SiPbN$_{2}$F$_{2}$ [Cmmm, orthorhombic], under an applied pressure of 5 GPa
functional: PBE
cell volume per atom: 13 Å^3/atom

YReRh2Si2 [Cmmm]
functional: PET-OMat-S (machine-learned potential)
cell volume per atom: 16 Å^3/atom

HfPt$_{6}$Si$_{6}$ [P6/mmm, hexagonal], under an applied pressure of 2.5 GPa
functional: PET-OMat-S (machine-learned potential)
cell volume per atom: 16 Å^3/atom

hcp titanium
functional: PBE
cell volume per atom: 17 Å^3/atom
measured: volume 17.66 Å³/atom (diffraction)